First-principles data

Sn6Ge3Si [#160], under biaxial strain of -0.8% in the (0001) plane by GGA-PBE => density of states within about 0.2 eV of the Fermi level 0.153 states/eV per atom, energy relative to the unstrained cell 1.257 meV/atom, mean in-plane stress, positive in tension -0.735 GPa
SC16 GaAs by GFN1-xTB (tight binding) => Vickers hardness (empirical estimate) 4.875 GPa, longitudinal speed of sound in a polycrystal 4.213 km/s, transverse speed of sound in a polycrystal 2.438 km/s, elastic Debye temperature 287.0 K [expt.: GaAs (F-43m): longitudinal speed of sound 5.24 km/s, transverse speed of sound 3.35 km/s (single crystal, 300 K, piezoelectrically active shear mode); GaAs (zinc blende, F-43m): microindentation hardness 721 kgf/mm² (20 g load, PMT-3 microhardness tester); GaAs (zincblende, F-43m): Debye temperature 340 K]
jadeite (NaAlSi2O6) [C2/c] by HSEsol => calculated band gap 7.1 eV
intermetallic Co3Cu2 [#164] by GGA-PBEsol => lattice constant a 2.472 Å, lattice constant c 20.27 Å, density 9.411 g/cm³, mean distance to the nearest neighbour 2.434 Å, shortest distance from Co to its first shell of neighbours 2.403 Å, longest distance from Co to its first shell of neighbours 2.524 Å
FeCo3 [Cmmm] by GGA-PBEsol => longest distance from Co to its first shell of neighbours 2.478 Å
Pb2SnS2Se [#44], under uniaxial strain of +1% in the [100] direction by PET-MAD-S 1.6 (machine-learned potential) => volume 27 Å³ per atom
Na3As-type Na3Sb, under biaxial strain of +0.8% in the (0001) plane by PET-OMAD-S (machine-learned potential) => volume 29 Å³ per atom [expt.: unstrained Na3Sb (P63/mmc): volume 29.48 Å³/atom (diffraction)]
NbP [F-43m] by PET-OMat-S (machine-learned potential) => volume 22 Å³ per atom
intermetallic TlNbSn2 [#186] by GGA-PBE => volume 24 Å³ per atom
Sc2AgAl [F-43m] by GGA-PBE => calculated band gap 0.0 eV
aluminum scandium nitride Al2Sc3N5 [#12] by WC (remark: doubtful: it includes the strain energy of another functional's geometry) => formation energy -1.7 eV per atom
Ge3C [P3m1] by PET-OMAD-S (machine-learned potential) => shear modulus (Hill average) 26.71 GPa, Young's modulus (Hill average) 73.31 GPa, elastic constant C11 144.5 GPa, elastic constant C12 49.75 GPa, elastic constant C13 74.10 GPa, elastic constant C33 194.1 GPa
Ti2TaMo3 [Cmmm] by vdW-DF-C09 => density of states within about 0.2 eV of the Fermi level 1.074 states/eV per atom
WMoSSe3 [#156] by PBE+D3(BJ) => calculated band gap 0.5 eV
sodium bismuth titanium oxide NaBiTi2O6 [#99] by r²SCAN => volume 13 Å³ per atom
magnesium cobalt nickel carbide MgCoNi2C [#123] by r²SCAN => volume 11 Å³ per atom
K2ZnH2Br2 [#123] by PBE+D3(BJ) => formation energy -0.8 eV per atom
nitratine (NaNO3), pressurized to 8 GPa by PET-OMat-S (machine-learned potential) (remark: without LO-TO splitting) => highest zone-center phonon frequency 1428 cm⁻¹ [expt.: NaNO3 (R-3c): highest zone-centre phonon 1384 cm⁻¹ (powder, film, micro-Raman)]
intermetallic Mn2FeNi3 [#65] by GGA-PBE => net magnetic moment 0.8 μB per atom
ruthenium palladium nickel silicide RuPd2NiSi4 [#6], under uniaxial strain of +1.2% in the [100] direction by GGA-PBEsol => density of states within about 0.2 eV of the Fermi level 0.244 states/eV per atom, energy relative to the unstrained cell 1.034 meV/atom, uniaxial stress, positive in tension 2.163 GPa
CsCl-type CsBr [Pm-3m] by HSE => calculated band gap 5.4 eV [expt.: band gap 7.3 eV (CsCl type, mostly low-temperature values)]
tin germanide SnGe3 [#156] by DFT-LDA => volume 25 Å³ per atom
BiTe [P-3m1], +2.4% biaxial strain in the (0001) plane, other dimensions held by PBE+D3(BJ) => energy relative to the unstrained cell 10.98 meV/atom, mean in-plane stress, positive in tension 2.082 GPa
MnZnTi2O6 [R3] by PBEsol+U => net magnetic moment 0.5 μB per atom